{"compound": "Au2CaO4", "space_group": "I4_1/a", "system": "with the lattice vectors of SrAu2O4", "method": "PW91", "remark": "doubtful", "reciprocal of the direction-averaged inverse hole effective mass [m_e]": 2.542}
{"compound": "ordered NbGa0.75Al0.25", "space_group": "Pmmm", "method": "MACE-MPA-0 (machine-learned potential)", "G_VRH [GPa]": 45.75, "Young's modulus (Voigt–Reuss–Hill average) [GPa]": 126.1}
{"compound": "CsLiSO", "space_group": "P3m1", "method": "SevenNet-0 (machine-learned potential)", "remark": "without LO-TO splitting", "highest optical phonon frequency at Γ [cm^-1]": 834}
{"compound": "Al2Cu", "space_group": "P-3m1", "system": "+1.5% biaxial strain in the (11-20) plane", "method": "GGA-PBEsol", "wavenumber of the lowest-lying optical phonon at the Brillouin zone centre (negative if imaginary) [cm^-1]": 151.2}
{"compound": "NiS3Sn", "space_group": "R3m", "method": "vdW-DF-C09", "atomic volume [A^3/atom]": 18.0}
{"compound": "1T-HfSe2", "system": "-0.8% strain applied along the [11-20] axis", "method": "HSE06@PBE", "calculated band gap [eV]": 0.94, "expt.": "unstrained HfSe2 (CdI2 type, P-3m1): band gap 1.13 eV (indirect, optical absorption)"}
{"compound": "AlGaN4Sc2", "space_group": "P3m1", "method": "GGA-PBE", "remark": "doubtful", "reciprocal of the direction-averaged inverse hole effective mass [m_e]": 0.814}
{"compound": "ordered NiIn1.5Al0.5", "space_group": "Cmmm", "method": "GGA-PBEsol", "calculated density [g/cm³]": 7.455, "average nearest-neighbor distance ⟨d_NN⟩ [Å]": 2.534, "unit cell dimension a [Å]": 8.478, "unit-cell edge length b [Å]": 12.04, "c-axis lattice parameter [Å]": 4.268, "⟨d⟩ from the Ni site to its 8 NNs [Å]": 2.606}
{"compound": "Ga", "space_group": "I-43d", "method": "PET-OMat-S (machine-learned potential)", "relative total energy (Cmce phase taken as zero) [meV atom⁻¹]": 30.81}
{"compound": "zinc-blende CSi", "system": "(001) in-plane biaxial strain of +3%", "method": "GGA-PBE", "calculated band gap [eV]": 0.91, "expt.": "unstrained CSi (3C, F-43m): band gap 2.39 eV (298 K)"}
{"compound": "CdO3Sn", "space_group": "C2/m", "system": "(100) in-plane biaxial strain of +2.4%", "method": "GGA-PBEsol", "longest center-to-vertex distance in the O coordination polyhedron [Å]": 2.262, "ε_⊥ (normal to the (100) plane) [%]": -1.548}
{"compound": "FeTe2Zn", "space_group": "P-4m2", "method": "GGA-PBE", "net magnetic moment μ [μ_B/atom]": 0.00}
{"compound": "ordered GaP0.5As0.5", "space_group": "P3m1", "system": "applied [11-20]–[1-100] shear of +3%", "method": "HSE06@PBE", "calculated band gap [eV]": 1.49, "expt.": "unstrained GaP0.5As0.5 (alloy, F-43m): band gap 2.0 eV (300 K)"}
{"compound": "ordered Ge0.5Si0.5S2", "space_group": "I-4", "system": "+3.6% strain applied along the [110] axis", "method": "WC", "calculated minimum direct band gap [eV]": 2.261}
{"compound": "A15 Nb3Al", "space_group": "Pm-3n", "system": "-2% biaxial strain in the (001) plane", "method": "GGA-PBEsol", "atomic volume [A^3/atom]": 16.6}
{"compound": "rock-salt HfC", "space_group": "Fm-3m", "method": "GGA-PBE", "remark": "without LO-TO splitting", "highest optical phonon frequency at Γ [cm^-1]": 428}
{"compound": "Br4Si", "space_group": "P2_1/c", "system": "(100) in-plane biaxial strain of +1.5%", "method": "r2SCAN+D3(BJ)", "atomic volume [A^3/atom]": 34.2, "expt.": "unstrained Br4Si (P21/c): volume 33.91 Å³/atom (147 K, diffraction)"}
{"compound": "C2ErTa", "space_group": "R-3m", "method": "SevenNet-0 (machine-learned potential)", "formation energy per atom [eV/atom]": -0.63}
{"compound": "AlCu2GaO4", "space_group": "P-3m1", "system": "+0.5% strain applied along the [11-20] axis", "method": "GGA-PBEsol", "remark": "doubtful", "reciprocal of the direction-averaged inverse hole effective mass [m_e]": 3.262}
{"compound": "LaO6RbZr2", "space_group": "Amm2", "system": "(001) in-plane biaxial strain of +1.6%", "method": "PET-MAD-S 1.6 (machine-learned potential)", "atomic volume [A^3/atom]": 14.7}
{"compound": "Ga2N6Sc3Y", "space_group": "Cm", "system": "with the lattice vectors of Sc3YAl2N6", "method": "GGA-PBEsol", "average electron effective mass [m_e]": 0.30}
{"compound": "CdAl2O4", "space_group": "Imma", "method": "SevenNet-l3i5 (machine-learned potential)", "atomic volume [A^3/atom]": 11.0}
{"compound": "Ca2O4Pb", "space_group": "Pbam", "method": "GGA-PBE", "average electron effective mass [m_e]": 0.38}
{"compound": "Li3O4P", "space_group": "Pmn2_1", "system": "with the lattice vectors of Li3VO4", "method": "GGA-PBEsol", "remark": "without LO-TO splitting", "highest optical phonon frequency at Γ [cm^-1]": 999, "expt.": "unstrained Li3O4P (Pmn21): highest zone-centre phonon 1093 cm⁻¹ (powder, infrared absorption)"}